{"formula": "Ni3Zn", "sg": "I4/mmm", "xc": "DFT (r2SCAN)", "volume [A^3/atom]": 11}
{"formula": "spinel CdY2Se4", "xc": "hybrid DFT (HSE06)", "volume [A^3/atom]": 29}
{"formula": "ZnSnSb2", "sg": "I-42d", "xc": "r2SCAN+rVV10", "volume [A^3/atom]": 31}
{"formula": "cubic Ru4Cu3LaO12", "sg": "Im-3, no. 204", "xc": "DFT (r2SCAN)", "volume [A^3/atom]": 10}
{"formula": "MgZn2N2", "sg": "P-3m1", "xc": "HSE06+D3", "volume [A^3/atom]": 10}
{"formula": "tetragonal Co4FeThSi3", "sg": "P4/mmm, no. 123", "xc": "DFT (r2SCAN)", "volume [A^3/atom]": 13}
{"formula": "cubic Ni32C", "sg": "Pm-3m, no. 221", "case": "no spin", "xc": "DFT (r2SCAN)", "volume [A^3/atom]": 10}
{"formula": "hexagonal Pr2O3", "xc": "DFT (r2SCAN)", "volume [A^3/atom]": 16, "lab value": "Pr2O3 (P321): volume 15.40 Å³/atom (diffraction)"}
{"formula": "BaGaBi2", "sg": "Cmcm", "xc": "r2SCAN+rVV10", "volume [A^3/atom]": 34}
{"formula": "monoclinic Cd8Si8Sb15O", "sg": "C2, no. 5", "xc": "HSEsol", "volume [A^3/atom]": 28}
{"formula": "orthorhombic MoNbBC", "sg": "Cmcm, no. 63", "xc": "DFT (r2SCAN)", "volume [A^3/atom]": 11}
{"formula": "triclinic TiGe4O10", "sg": "P-1, no. 2", "xc": "DFT (r2SCAN)", "volume [A^3/atom]": 10}